{"formula": "stishovite (silica)", "sg": "No. 136", "xc": "HSE06@PBE", "computed smallest direct gap [eV]": 7.848, "measured": "optical gap = 8.75 eV (single crystal, 290 K, optical absorption threshold)"}